Computed values

Q: What does DFT (LDA) give for a (001) slab of rutile-type SiO$_{2}$ (6.7 Å thick)?
A: The ionization potential is 7.00 eV.
Experimentally, SiO2 (amorphous) has an ionisation energy of 9.4 eV.

Q: What does MACE-MPA-0 (machine-learned potential) give for Li16TaNbP8O (R3)?
A: The formation energy is -0.83 eV/atom.

Task: estimate the PET-MAD-S 1.6 (machine-learned potential) result for Nb$_{4}$TaN$_{5}$ (Amm2, no. 38).
Answer: volume 10.9 Å3/atom

Task: estimate the RPBE result for CsRbH$_{2}$ (R$\bar{3}$m, no. 166) (remark: doubtful: it includes the strain energy of another functional's geometry).
Answer: formation energy -0.08 eV/atom

Task: estimate the DFT-PBEsol result for a freestanding sheet of As$_{4}$TeSe$_{5}$.
Answer: average nearest-neighbour interatomic distance 2.428 Å, thickness t measured between outermost atomic centres 3.210 Å, cell length a 4.165 Å, b lattice parameter 12.13 Å, mean Se–neighbor distance (2 nearest neighbors) 2.442 Å and mean Te–neighbor distance (2 nearest neighbors) 2.633 Å

Task: estimate the HSE06@PBE result for a sheet of Ge2PBr (Pmn21) (1 layer).
Answer: calculated band gap 1.72 eV

Task: estimate the DFT-r2SCAN result for a freestanding sheet of MoSTe (P6$_{3}$mc, no. 186) (1-layer slab) (remark: doubtful).
Answer: ionization potential 4.55 eV

Task: estimate the DFT-PBE result for a neutral Sb vacancy (site 4 of 4) in TaNb3Sb4 (Pmm2) (32-atom cell).
Answer: average displacement of first-nearest-neighbor atoms away from the defect site -0.168 Å and maximum change in position of a host atom 0.198 Å

Task: estimate the DFT-r2SCAN result for zinc-blende GaSb (F$\bar{4}$3m, no. 216).
Answer: volume 28.9 Å3/atom

Task: estimate the DFT-PBE result for a (11$\bar{2}$0) slab of PbSbAsO$_{6}$ (P312, no. 149) (5.2 Å thick).
Answer: ionization potential 6.71 eV

Q: What does DFT-PBE give for a (100) slab of MgIn$_{3}$ (I4/mmm, no. 139) (11.5 Å thick)?
A: The surface energy γ is 0.43 J/m^2.

Task: estimate the rev-vdW-DF2 result for a (001) slab of ZrPtSi (Pnma, no. 62) (7.5 Å thick) (remark: doubtful: it includes the strain energy of another functional's geometry).
Answer: surface energy γ 2.52 J/m^2

Q: What does HSE06@PBE give for the (10-10) surface of wurtzite InP (P63mc) (7.3 Å film)?
A: The calculated direct band gap is 1.746 eV.
Experimentally, InP (P63mc) has a band gap of 1.42 eV (nanostructure, 300 K, photoluminescence).

Task: estimate the DFT (LDA) result for the (010) surface of monoclinic ZrO2 (P21/c) (5.2 Å film).
Answer: E$_{vac}$ − E$_{CBM}$ 1.85 eV
In the lab, ZrO2 (phase not stated) shows an electron affinity of 2.5 eV.

Q: What does DFT-PBEsol give for TiMoN2 (P-6)?
A: The cell length a is 5.060 Å and the c is 5.530 Å.

Q: What does DFT-PBEsol give for Na$_{2}$SnO$_{3}$ (C2/c, no. 15)?
A: The volume is 12.1 Å3/atom.

Task: estimate the PW91 result for a (110) slab of Rb$_{2}$ClBr (P4/mmm, no. 123) (8.7 Å thick).
Answer: ionization potential 5.40 eV

Q: What does DFT-PBEsol give for W2GeSi3 (Amm2)?
A: The frequency of the lowest Γ-point optical mode (negative values denote imaginary frequencies) is 137.5 1/cm.

Q: What does HSE06@PBE give for a (100) slab of tetragonal rutile SnO$_{2}$ (11.9 Å thick)?
A: The E$_{vac}$ − E$_{CBM}$ is 6.43 eV.
As measured, SnO2 (P42/mnm) has an electron affinity of 4.8 eV.

Q: What does PET-MAD-S 1.6 (machine-learned potential) give for PdSbTe (P213)?
A: The volume is 24.1 Å3/atom.
Measurements on it find a volume of 23.27 Å³/atom (diffraction).

Q: What does PBEsol+D3(BJ) give for hexagonal tungsten bronze-type AlF$_{3}$ (remark: doubtful: it includes the strain energy of another functional's geometry)?
A: The formation energy is -3.51 eV/atom.
Measurements on AlF3 (hexagonal, R-3c) find a formation enthalpy of -1510.4 kJ/mol (298 K).

Q: What does DFT-r2SCAN give for a freestanding sheet of Janus PtSSe (N = 2 layers) (remark: doubtful)?
A: The E$_{vac}$ − E$_{CBM}$ is 5.48 eV.

Task: estimate the HSE06@PBE result for a (100) slab of In$_{2}$GaP$_{3}$ (I$\bar{4}$m2, no. 119) (4.0 Å thick).
Answer: calculated band gap 2.27 eV

Task: estimate the DFT-PBE result for a neutral antimony antisite on the phosphorus site (Sb$_\text{P}$) in In$_{3}$GaPSb$_{3}$ (Pmm2, no. 25) (relative to the pure elements, supercell of 32 atoms).
Answer: defect formation enthalpy ΔH$_{f}$ -0.07 eV

Task: estimate the r2SCAN+SOC result for a tin atom occupying an antimony lattice site (Sn$_\text{Sb}$) in NiAs-type NiSb (1 out of 16).
Answer: electronic DOS in a window of about ±0.4 eV centered on the Fermi energy 0.475 states/eV per atom

Q: What does DFT-PBE give for TaNbCo$_{4}$ (F$\bar{4}$3m, no. 216)?
A: The electronic DOS in a window of about ±0.4 eV centered on the Fermi energy is 1.465 states/eV per atom and the highest spin magnetic moment among all atomic sites is 0.241 μ_B.

Q: What does DFT-r2SCAN give for GaAlP$_{2}$ (Pmc2$_{1}$, no. 26)?
A: The formation energy is -0.63 eV/atom.

Task: estimate the DFT (LDA) result for NaCl-type BaTe.
Answer: harmonic average of the effective mass of holes over crystal directions 0.343 m_0

Q: What does DFT-PBE give for a phosphorus atom occupying a selenium lattice site (P$_\text{Se}$) in PdTeSe (P3m1, no. 156) (1 out of 9)?
A: The electronic DOS in a window of about ±0.4 eV centered on the Fermi energy is 0.431 states/eV per atom.

Q: What does DFT (LDA) give for a (110) slab of RuIr (P4/mmm, no. 123) (3.8 Å thick)?
A: The vacuum work function is 5.62 eV.

Task: estimate the DFT (LDA) result for a freestanding sheet of SnSSe (P3m1, no. 156) (1-layer slab) (remark: doubtful).
Answer: E$_{vac}$ − E$_{CBM}$ 5.42 eV

Q: What does DFT-r2SCAN give for Br substituting for Cl in fluorite-type SrCl2 (Fm-3m) (1 in 16)?
A: The substitution energy is 0.54 eV.